DFT (PBEsol) predicts that MgFeC2 (Amm2) has an atomic volume of 10.2 A^3/atom.
r2SCAN meta-GGA gives Dy6Ni2Si (Immm) a density of 8.66 g/cm³ and a Fermi-level density of states of 0.63 per eV per atom.
r2SCAN meta-GGA predicts that a Ba5Rh6O18(111) slab (Im-3) (remark: perhaps lowered by a distortion) has an E_surf of 0.80 J m-2.
r2SCAN+rVV10 gives Bi4O4Se3 (Cm) a G-modulus of 24 GPa and a Young's modulus of 66 GPa.
r2SCAN meta-GGA predicts that Ca3Ni6RuB2 (R-3m) has a theoretical energy band gap of 0.00 eV.
r2SCAN meta-GGA predicts that Ag2InGaO4 (P-3m1) has a bulk modulus K of 139 GPa.
r2SCAN meta-GGA gives NbN (P-62m) a bulk modulus K of 300 GPa. As measured, NbN (hexagonal epsilon, P63/mmc) has a bulk modulus of 373 GPa (ceramic, 300 K, ultrasonic measurements).
HSE06 hybrid DFT gives SnS2 (Pa-3) a theoretical energy band gap of 0.00 eV. In the lab, SnS2 (2H) shows a band gap of 2.18 eV.
r2SCAN+rVV10 gives a B33 ZrPd(010) slab a work function of 3.84 eV.
rev-vdW-DF2 predicts that fergusonite YNbO4 (C2/c) has an atomic volume of 12.3 A^3/atom. Experiment gives YNbO4 (C2/c) a volume of 12.36 Å³/atom (diffraction).
r2SCAN meta-GGA predicts that CdAlSbSe (R3m) has a formation enthalpy of -0.55 eV per atom.
HSE06 hybrid DFT predicts that Cu2CdSnSe2S2 (C2) has a theoretical minimum direct energy gap of 0.88 eV.